Computed values

Calculations on NiZnGe (#129) with GGA-PBEsol yield a bulk modulus of 121 GPa.

Calculations on Cu3WAs2 (#115) with PET-OMat-S (machine-learned potential) yield an energy of formation of 0.13 eV/atom.

Calculations on Nb5Cr (#65) with HSE06 hybrid DFT (remark: without LO-TO splitting) yield a top optical phonon of 259 cm-1.

With revTPSS, we obtain for Rh4TiAl5 (#123) (same cell size and shape as Rh4CuAl5) a density of states within about 0.2 eV of the Fermi level of 0.301 states/eV per atom.

Calculations on Y5AlN6 (#65) with r2SCAN meta-GGA yield a density of 5.543 g/cm³, a mean distance to the nearest neighbour of 2.274 Å, a lattice constant a of 4.836 Å, a lattice constant b of 14.24 Å, a lattice constant c of 4.832 Å and a mean distance from the Y site to its 6 nearest neighbours of 2.422 Å.

Calculations on Fr2CuAgTiS4 (#21) with rVV10 yield a volume of 27.5 Å³/atom.

With GGA-PBEsol, we obtain for Rb2GeF6 (rubidium hexafluorogermanate) (#225) (same cell size and shape as Cs2GeF6) a mean electron mass of 0.65 m_e.

Calculations on ZrReSn2S8 (#12) with HSE12s+SOC yield a theoretical band gap of 0.00 eV.

Calculations on ZnHgTi2O6 (R3) (+1.2% uniaxial strain along [0001]) with r2SCAN meta-GGA yield a volume of 11.3 Å³/atom.

With r2SCAN+rVV10, we obtain for OsPd5 (#65) a density of states within about 0.2 eV of the Fermi level of 1.114 states/eV per atom.

Calculations on B2 cobalt monosilicide ((001) in-plane biaxial strain of -2.25%, no out-of-plane cell relaxation) with MVS yield a theoretical band gap of 0.00 eV.

Calculations on BaSrRu4P4 (#65) with GGA-PBEsol yield a longitudinal speed of sound in a polycrystal of 5.073 km/s, a transverse speed of sound in a polycrystal of 2.893 km/s and an elastic Debye temperature of 361.4 K.

Calculations on rock-salt barium oxide (under biaxial strain of -1% in the (001) plane) with rigid-ion Morse (force field) yield a lowest optical phonon at the zone centre (negative if imaginary) of 264.3 cm⁻¹.

With HSE06+D3, we obtain for Hf2SnSe6 (P-3m1) a volume of 25.9 Å³/atom.

Calculations on LaTlSSe (#187) (same cell size and shape as YTlSSe) with r2SCAN+rVV10 yield a theoretical smallest direct gap of 2.118 eV.

With GGA-PBEsol, we obtain for Au3CuCl4 (#121) (same cell size and shape as Ag3CuCl4) a mean distance to the nearest neighbour of 2.382 Å and a mean distance from the Au site to its 4 nearest neighbours of 2.555 Å.

With r2SCAN meta-GGA, we obtain for TiRuIrGa (#216) a lattice constant a of 6.080 Å, a density of 12.15 g/cm³ and a mean distance to the nearest neighbour of 2.633 Å.

With DD-r2SCANH, we obtain for BaSr2O3 (#71) a theoretical band gap of 4.65 eV.

Calculations on K3Cu3P2 (#166) with GGA-PBEsol yield a volume of 22.5 Å³/atom. In experiments on it, the volume is 23.53 Å³/atom (diffraction).

With GGA-PBEsol, we obtain for Pb3Mg2S3Se2 (#160) (remark: without LO-TO splitting) a top optical phonon of 294 cm-1.

Calculations on Nb4Co (#87) with r2SCAN meta-GGA yield a density of states within about 0.2 eV of the Fermi level of 0.856 states/eV per atom.

Calculations on InS (indium monosulfide) (#58) (under biaxial strain of +1% in the (001) plane) with PBEsol+D3 (remark: doubtful: it relaxed to a cell whose proportions differ from the given one's by over 8%) yield an energy relative to the unstrained cell of 1.444 meV/atom and a mean in-plane stress, positive in tension of 1.014 GPa.

With rev-vdW-DF2, we obtain for Ge6Se2Te3S (#5) a volume of 26.1 Å³/atom.

With Stillinger-Weber (force field), we obtain for CdZn5S4Se2 (#156) (sheared by +3.38% between the [11-20] and [1-100] axes) (remark: without LO-TO splitting) a top optical phonon of 458 cm-1.

With HISS, we obtain for Tl4Bi (#164) (remark: without LO-TO splitting) a top optical phonon of 78 cm-1.

Calculations on Ba2Ge3Sn (#25) with N12 yield a volume of 29.1 Å³/atom.

Calculations on ScCo2Ag (#123) with WC yield a net moment of 0.43 μB/atom.

Calculations on Al3P2As (#44) with HSE06 hybrid DFT yield a theoretical smallest direct gap of 2.296 eV.

Calculations on NaBrF2 (#194) with DFT-LDA (remark: doubtful) yield a mean electronic relative permittivity of 2.581 and a long-wavelength refractive index (mean over directions) of 1.607.

With GGA-PBEsol, we obtain for Rh3Sb (#139) a bulk modulus of 235 GPa.

Calculations on In4AlP4Sb (#160) with r2SCAN meta-GGA (remark: without LO-TO splitting) yield a top optical phonon of 432 cm-1.

Calculations on CsTlIn2Cl4 (P2/m) with BLYP yield a theoretical smallest direct gap of 2.774 eV.